First-principles data

Ti₅Si₃O in P6₃/mcm, No. 193 / DFT-r2SCAN / calculated band gap: 0.00 eV
ordered Hf₂.₂₅Ti₂.₇₅Si₃ in P6̄2m, No. 189 / DFT-r2SCAN / calculated density: 7.74 g cm⁻³ / E_compound − E_competing phases: 7 meV per atom / E_coh: 5.99 eV/atom / density of states at the Fermi energy: 0.42 per eV per atom
CaGa4O7 in C2/c / DFT-r2SCAN / modulus of rigidity: 37 GPa / Young's modulus: 99 GPa
CsSiCl₂F₃ in R3, No. 146 / r2SCAN+rVV10 / calculated density: 2.92 g cm⁻³ / E_compound − E_competing phases: 39 meV per atom / E_coh: 4.28 eV/atom
PdSrC₄ in P6/mmm, No. 191 / r2SCAN, harmonic / lowest Γ-point optical phonon frequency (r2SCAN, negative if imaginary): 43 1/cm / ω_max(Γ) (r2SCAN, no LO-TO splitting): 1419 1/cm / lowest wavenumber of the cell-doubling phonons calculated with r2SCAN (negative if imaginary): 19 1/cm / most negative vibrational frequency with the r2SCAN meta-GGA (0 if all frequencies are real): 0 1/cm / maximum phonon frequency (r2SCAN): 1575 1/cm / r²SCAN mean phonon frequency: 630 1/cm
Cd₇Ag₂S₈ in I4̄m2, No. 119 / r2SCAN+rVV10 / V/N: 24.6 Å3/atom
alpha-lead(II) oxide in P4/nmm, No. 129 / HSE06+D3 / calculated Eg^dir: 3.31 eV / calculated band gap in the presence of spin-orbit coupling: 1.71 eV / calculated density: 9.70 g cm⁻³ / E_compound − E_competing phases: -173 meV per atom; vs observed: smallest direct gap 2.84 eV (300 K, optical absorption), band gap 1.9 eV (tetragonal, indirect), density 9.3 g/cm³ (litharge (tetragonal))
W₁₈HgS₃₅ in P3m1, No. 156 / vdW-DF3-opt2 (remark: the magnetic order is undecided) / largest atomic magnetic moment: 0.25 μ_B / magnetic polarization J: 0.02 T